r2SCAN+U gives orthorhombic BaSm2CoO5 in Immm (remark: 4f levels left out) a calculated smallest direct gap of 2.28 eV. r²SCAN predicts that tetragonal ZrTaSb in I4/mmm has an enthalpy of formation of -0.54 eV atom⁻¹. revTPSS gives monoclinic Fe4GaAl3 in P2/m a highest magnetic moment on any atom of 1.68 μB, a μ0M of 0.00 T, an absolute value of the spin polarization at EF of 0.00 % and a FM stabilisation energy against the most favourable competing order of -15 meV per magnetic atom. Experiment gives Ag2CdSiS4 (Pmn21) a band gap of 2.56 eV (powder, diffuse reflectance). HSE gives wurtz-stannite Ag2CdSiS4 a calculated Eg of 2.20 eV. r2SCAN+U predicts that tetragonal Cs2VF5 in P4/mmm has an average volume per atom of 21.8 Å3/atom. r²SCAN predicts that monoclinic Mn9Co4Ga11 in C2/m has an enthalpy of formation of -0.14 eV atom⁻¹. HSE gives LiFeGeO4 in R3 an average volume per atom of 12.8 Å3/atom. the RPA on a reaction (on r2SCAN's orbitals) gives tetragonal CsInH4 in I41/amd an average H2 desorption energy for complete release (RPA) of 0.14 eV per molecule. the RPA on formation and cohesion (on r2SCAN's orbitals) gives hexagonal ZrTiB4 in P6/mmm a RPA cohesive energy of 6.52 eV atom⁻¹. r²SCAN predicts that orthorhombic CeFe3B2 in Cmmm has a shear modulus G of 101 GPa and a Young's modulus E of 251 GPa. r2SCAN+rVV10 gives monoclinic KCaSiO3(OH) in P21 a crystallographic density Dx of 2.86 g/cm³, an E_hull (compound itself excluded from the hull) of 18 meV atom⁻¹ and an E_coh per atom of 5.36 eV atom⁻¹. r2SCAN+rVV10 predicts that KTlS in P21/m has an average volume per atom of 30.7 Å3/atom. HSE predicts that Mg4MnTe4Se in Cm has a calculated Eg of 3.05 eV. r2SCAN+rVV10 gives chalcopyrite-type CuPN2 an enthalpy of formation of -0.33 eV atom⁻¹. r²SCAN predicts that rhombohedral AlSiP in R3m has an average volume per atom of 20.5 Å3/atom. r²SCAN gives orthorhombic ZnAlAsSe in Pmm2 an enthalpy of formation of -0.70 eV atom⁻¹. r²SCAN gives triclinic Cu2ZnSnSeS3 in P1 an average volume per atom of 20.6 Å3/atom. the RPA on formation and cohesion (on r2SCAN's orbitals) gives monoclinic BaP3 in C2/m a RPA cohesive energy of 3.76 eV atom⁻¹ and a ΔEf^RPA of -0.81 eV atom⁻¹. r²SCAN predicts that the (010) surface of BaAg2SiS4 in I222 has a specific surface energy of 0.35 J m⁻². r²SCAN predicts that LiAlSe2 in Pna21 has a crystallographic density Dx of 3.42 g/cm³, an E_hull (compound itself excluded from the hull) of -101 meV atom⁻¹ and an E_coh per atom of 3.82 eV atom⁻¹. r²SCAN gives tetragonal NaLaNb2O7 in I-4m2 an average volume per atom of 14.7 Å3/atom. r2SCAN+rVV10 predicts that triclinic NaC2H3N4·2H2O in P-1 has a calculated Eg of 4.67 eV. Measurements on MgAl2S4 (Pnma) find a band gap of 4.33 eV (single crystal, 13 K, optical absorption). HSE predicts that tetragonal MgAl2S4 in I-4 has a calculated smallest direct gap of 4.52 eV. OFR2 gives Heusler Co2FeSi a calculated Eg of 0.00 eV.